Simulation summary

[vdW-DF-cx] rock-salt sodium fluoride (Fm-3m, No. 225): elastic constant C33 = 95.4 GPa, elastic constant C44 = 26.6 GPa, elastic constant C66 = 26.6 GPa; vs experiment: C44 = 28.2 GPa (NaCl type, single crystal, 298 K)
[r2SCAN+D3] Co2Al5 (P63/mmc): longitudinal speed of sound = 7.81 km/s, transverse speed of sound = 4.68 km/s, Debye temperature = 650 K; vs experiment: Debye temperature = 601 K (single crystal, calorimetric, relaxation calorimetry)
[LDA] alpha-zirconium monosilicide: energy of formation = -1.0 eV/atom; vs experiment: formation enthalpy = -37 kcal/mol (FeB type, 298 K)
[HSEsol] BiCdO2Cl (P2_1/m, No. 11): volume = 18 Å³/atom; vs experiment: volume = 18.65 Å³/atom (293 K, diffraction)
[RPBE] sodium sulfite (Na2SO3) (P-3, No. 147): volume = 15 Å³/atom; vs experiment: volume = 13.10 Å³/atom (diffraction)
[revPBE+D3] tetradymite-type Sb2Te2Se: longitudinal speed of sound = 3.54 km/s, transverse speed of sound = 2.09 km/s, Debye temperature = 215 K
[revPBE+D3] lithium fluoride (LiF) (remark: without LO-TO splitting): top optical phonon = 318 cm-1; vs experiment: highest zone-centre phonon = 305.2 cm⁻¹
[LDA] CsGdCdSe3 (Cmcm, No. 63): spin moment of Gd = 6.86 μB